Simulation summary

zircon scandium vanadate, ε$_{biax}$ = -1.5% in the (110) plane / HSE / a-axis length 6.800 Å / c lattice constant 6.018 Å / crystal density 3.818 g/cc / average nearest-neighbor distance ⟨d$_{NN}$⟩ 1.765 Å / min. O–1NN distance 1.690 Å / distance from oxygen to the furthest atom in its first coordination sphere 1.690 Å [experiment: unstrained ScVO4 (I41/amd): a = 6.78, c = 6.135 Å (powder), density = 3600 kg/m³]
cobalt tungsten antimonide CoWSb$_{2}$ (P6$_{3}$/mmc) / SOGGA11 (remark: without LO-TO splitting) / ω$_{max}$(Γ) 221 cm-1
CoAuAgIn intermetallic (I-4m2) / AM05 / near-Fermi-level density of states (DOS, window half-width ≈ 0.4 eV) 0.820 states/eV per atom / highest spin magnetic moment among all atomic sites 1.191 μB
cadmium aluminum gallium selenide Cd$_{2}$Al$_{3}$GaSe$_{8}$ (C2) / DFT-LDA / directional harmonic mean hole mass ⟨1/m$_{h}$*⟩⁻¹ 0.431 mₑ
Ca$_{2}$N$_{2}$Br (C2/c) / PET-MAD-S 1.6 (machine-learned potential) / VRH shear modulus G 28.63 GPa / Young's modulus E in the Hill approximation 71.49 GPa / Poisson's ratio (Voigt–Reuss–Hill average) 0.249 / polycrystalline longitudinal sound velocity 4.991 km s⁻¹ / polycrystalline shear wave velocity 2.887 km s⁻¹ / θ$_{D}$ from elastic constants 362.8 K
Mn$_{5}$Ir$_{4}$ intermetallic (I4/mmm), at 3 GPa / GGA-PBEsol (remark: not the ground state; doubtful) / net magnetic moment μ 0.77 Bohr magnetons per atom
TaRh$_{4}$Al$_{5}$ intermetallic (P4/mmm) / DFT-LDA / average volume per atom 13.5 Å³ per atom
InAlBi$_{2}$ intermetallic (Amm2) / GGA-PBEsol / average volume per atom 34.9 Å³ per atom
titanium cobalt palladium silicide Ti$_{2}$CoPd$_{2}$Si$_{4}$ (P-3m1) / HSE / average volume per atom 15.3 Å³ per atom
Mn$_{5}$Fe$_{4}$Rh intermetallic (P4/mmm) / PBEsol+SOC / near-Fermi-level density of states (DOS, window half-width ≈ 0.2 eV) 1.122 states/eV per atom / highest spin magnetic moment among all atomic sites 2.623 μB / magnitude of the largest atomic orbital magnetic moment 0.033 μB
Sc4SnSe3 (Cmmm), -0.75% biaxial strain in the (010) plane / HSE / near-Fermi-level density of states (DOS, window half-width ≈ 0.2 eV) 0.303 states/eV per atom / E$_{strained}$ − E$_{unstrained}$ 1.533 meV atom⁻¹ / mean biaxial stress (tension positive) -1.604 GPa
CuBSSe (Cc), +1.6% biaxial strain in the (100) plane, other dimensions held / r²SCAN / median of the energy distribution of optical transitions 5.360 eV / E$_{strained}$ − E$_{unstrained}$ 6.081 meV atom⁻¹ / mean biaxial stress (tension positive) 3.967 GPa
CoPd (Pm-3m), on the lattice of CoNi / WC / net magnetic moment μ 0.90 Bohr magnetons per atom [experiment: unstrained CoPd (Fm-3m): saturation moment per atom = 1.16 μB (extrapolated to 0 K and infinite field, magnetic induction)]
hcp cobalt, ε_[1-100] = -2.4%, uniaxial / PBEsol+SOC / calculated E$_{gap}$ 0.00 eV [experiment: unstrained Co (P63/mmc): band gap = 0 eV (a metal, no gap)]
Al$_{5}$GaP$_{4}$As$_{2}$ (Cm), ε$_{biax}$ = -2% in the (001) plane / GFN1-xTB (tight binding) / E$_{strained}$ − E$_{unstrained}$ 6.696 meV atom⁻¹ / mean biaxial stress (tension positive) -2.564 GPa
Co$_{5}$PdAl$_{6}$ intermetallic (Cmmm) / MS-B86bl / net magnetic moment μ 0.18 Bohr magnetons per atom
ScV$_{2}$Ga$_{4}$ intermetallic (I4/mmm) / HSEsol / near-Fermi-level density of states (DOS, window half-width ≈ 0.2 eV) 0.310 states/eV per atom / VRH shear modulus G 96.84 GPa / Young's modulus E in the Hill approximation 237.0 GPa / C11 249.4 GPa / C12 123.8 GPa / C13 62.91 GPa
cobalt chromium gallium oxide Co$_{2}$CrGaO$_{6}$ (R3), ε$_{biax}$ = -1.6% in the (0001) plane / GGA-PBEsol / lattice strain perpendicular to the (0001) planes 1.754 %
IrCo$_{3}$ intermetallic (P-6m2) / MACE-MPA-0 (machine-learned potential) (remark: not the ground state) / formation energy 0.05 eV per atom
NbNi$_{2}$Al$_{8}$ intermetallic (Immm), ε$_{biax}$ = +3% in the (100) plane / PET-OMAD-S (machine-learned potential) / E$_{strained}$ − E$_{unstrained}$ 13.90 meV atom⁻¹ / mean biaxial stress (tension positive) 4.838 GPa
HfFeCoIn intermetallic (F-43m) / DFT-LDA / near-Fermi-level density of states (DOS, window half-width ≈ 0.2 eV) 0.304 states/eV per atom / average Fermi velocity 2.392 10⁵ m/s
V$_{3}$W$_{2}$Al intermetallic (P4/mmm) / GGA-PBEsol / C33 323.3 GPa / C44 73.65 GPa / Poisson's ratio (Voigt–Reuss–Hill average) 0.318 / polycrystalline longitudinal sound velocity 5.534 km s⁻¹ / polycrystalline shear wave velocity 2.857 km s⁻¹ / θ$_{D}$ from elastic constants 393.5 K
molybdenum chromium carbide Mo$_{2}$Cr$_{3}$C$_{2}$ (C2/m), ε_[100] = +1.2%, uniaxial / HSE (remark: doubtful: the average over energy may be far from the value at the Fermi level itself, and can even change the other way) / near-Fermi-level density of states (DOS, window half-width ≈ 0.2 eV) 0.422 states/eV per atom
Mg8SeTe7 (Fmm2), +0.75% biaxial strain in the (100) plane / GGA-PBEsol / calculated minimum direct band gap 2.139 eV